Calculated properties

Compound & Symmetry & Method & Theoretical band gap by HISS [eV] & Theoretical excess of the least direct gap over the band gap by HISS [eV] & experiment \\
\hline
monoclinic AlCs₂BS₄ & No. 5 & HISS & 4.90 & 0.32 & - \\
orthorhombic Al₂CuKSe₄ & No. 40 & HISS & 3.16 & 0.01 & - \\
orthorhombic ZrSeO₃F₂ & No. 62 & HISS & 6.23 & 0.00 & - \\
Hg3BrF5 & Cm & HISS & 2.38 & 0.00 & - \\
tetragonal Al₂CaTe₄ & No. 82 & HISS & 3.32 & 0.06 & - \\
ilmenite CdSnO3 & R-3 & HISS & 3.81 & 0.06 & band gap 3.07 eV (ilmenite) \\
triclinic RhK₃H₄F₁₀ & No. 2 & HISS & 5.79 & 0.00 & - \\
triclinic Na₂SbAsSe₄ & No. 1 & HISS & 1.73 & 0.00 & - \\
lithium niobate-type MgGeO₃ & - & HISS & 5.77 & 0.06 & MgGeO3 (Pbca): optical gap 5.68 eV (polycrystal, 295 K, diffuse reflectance) \\
chalcopyrite GaCuS₂ & No. 122 & HISS & 2.73 & 0.00 & band gap 2.38 eV (chalcopyrite, 298 K) \\